Simulation summary

hexagonal CoSi2 in No. 191 | PET-OMat-S (machine-learned potential) | enthalpy of formation: 0.3 eV/atom [expt.: CoSi2 (Fm-3m): formation enthalpy = -24.6 kcal/mol, or -0.356 eV/atom (298 K)]
diamond (C) | LDA | polycrystalline Poisson's ratio ν (Hill average): 0.077 | estimated Vickers hardness (empirical correlation): 79.78 GPa | polycrystalline longitudinal elastic wave velocity vl: 18.03 km/s | polycrystalline shear wave velocity: 12.21 km/s | Debye temperature ΘD from the average sound velocity: 2229 K [expt.: Poisson's ratio = 0.07 (diamond, CVD), microindentation hardness = 8000 kgf/mm² (diamond, 50 g load), longitudinal speed of sound = 18 km/s (diamond, 293 K), transverse speed of sound = 12.35 km/s (295 K, Voigt-Reuss-Hill average of measured elastic constants), Debye temperature = 1840 K (diamond, calorimetric, specific heat)]
tetragonal AlCd3 in No. 123 | LDA (remark: without LO-TO splitting) | highest optical phonon frequency at Γ: 203 cm^-1
RuW2NbO8 in Cmmm | PBE | volume per atom: 11 Å^3/atom
rhombohedral ClO3Rb in No. 160, -0.8% uniaxial strain along [1-100] | PBE0 | theoretical minimum direct band gap: 7.777 eV
PbSiO4 in I-4m2 | r2SCAN | volume per atom: 12 Å^3/atom
S4Se2W3, 2D form, -1.2% biaxial strain in its plane | GLLB-SC | hole conductivity effective mass (directional harmonic mean): 0.436 m₀
orthorhombic Ge2NiTi in No. 31, -0.75% uniaxial strain along [100] | PBEsol | volume per atom: 14 Å^3/atom
tetragonal CsLiN2Sn in No. 115, +1% biaxial strain in the (001) plane | PBEsol+D3(BJ) | volume per atom: 19 Å^3/atom
tetragonal O9Pb3SnTi2 in No. 123 | optB88-vdW | theoretical band-gap energy: 1.8 eV
AgCuS in Cmcm, -1.2% biaxial strain in the (010) plane | PET-OMAD-S+D3(BJ) (machine-learned potential) (remark: doubtful: it relaxed to a cell whose proportions differ from the given one's by over 8%; without LO-TO splitting) | highest optical phonon frequency at Γ: 324 cm^-1
orthorhombic NiO5Sn2 in No. 63 | r2SCAN | max. atomic spin moment ms: 1.690 μ_B
orthorhombic AuGe2Rh in No. 31 | PBEsol | enthalpy of formation: -0.3 eV/atom
Rb2GeS3 in C2/m, +3% biaxial strain in the (001) plane | PET-OMat-S (machine-learned potential) | strain energy Es: 4.558 meV/atom | average in-plane stress (σxx + σyy)/2 (tensile > 0): 0.696 GPa
RuTaO4 in Cmmm | AM05 | DOS within ~0.2 eV of EF: 0.612 states/eV per atom
monoclinic ordered PbGeSe1.5Te1.5 in No. 8, +3% biaxial strain in the (001) plane | rVV10 | volume per atom: 30 Å^3/atom
tetragonal MoS6V2 in No. 136 | WC | DOS within ~0.4 eV of EF: 0.731 states/eV per atom
trigonal N2NbZr in No. 164 | PBE (remark: doubtful: it includes the strain energy of another functional's geometry) | total energy with respect to the P3m1-ordered phase: 8.327 meV/atom
orthorhombic MnW in No. 65 | PBE | theoretical band-gap energy: 0.0 eV
orthorhombic CrCsF5K in No. 63 | PBE+U | cell parameter a: 6.162 angstrom | lattice parameter b: 15.10 angstrom | c-axis length: 6.532 angstrom
tetragonal Ba2HfO4 in No. 139, at 8 GPa | HSE06@PBE | theoretical band-gap energy: 4.9 eV
hexagonal B4CeNi6Y in No. 191 | MACE-MPA-0 (machine-learned potential) | enthalpy of formation: -0.4 eV/atom
trigonal AuCu9Ga2 in No. 156, -1.6% biaxial strain in the (0001) plane | PBE+D3(BJ) | DOS within ~0.4 eV of EF: 0.321 states/eV per atom
MgO2Pb, 2D form | PBE | average nearest-neighbour interatomic distance: 2.058 angstrom | thickness excluding van der Waals radii: 6.726 angstrom | cell parameter a: 4.731 angstrom | lattice parameter b: 5.097 angstrom | avg. NN distance at the Pb site (4 neighbors): 2.395 angstrom